Compound; Symmetry; Case; Theory; Computed smallest direct gap [eV]; expt.
antimony telluride (Sb2Te3); R-3m; two-dimensional crystal, 1 layer; revPBE+D3(BJ); 0.861; -
GaBP2; P3m1; (11-20) surface, 7.0 Å film; HSE06@PBE; 1.891; -
NaCuSe; P4/nmm; (100) surface, 8.1 Å film; revPBE; 0.336; -
zinc-blende BP; F-43m; -; HSE06@PBE; 4.298; BP (F-43m): smallest direct gap 4.25 eV (film, photo- and electroreflectance)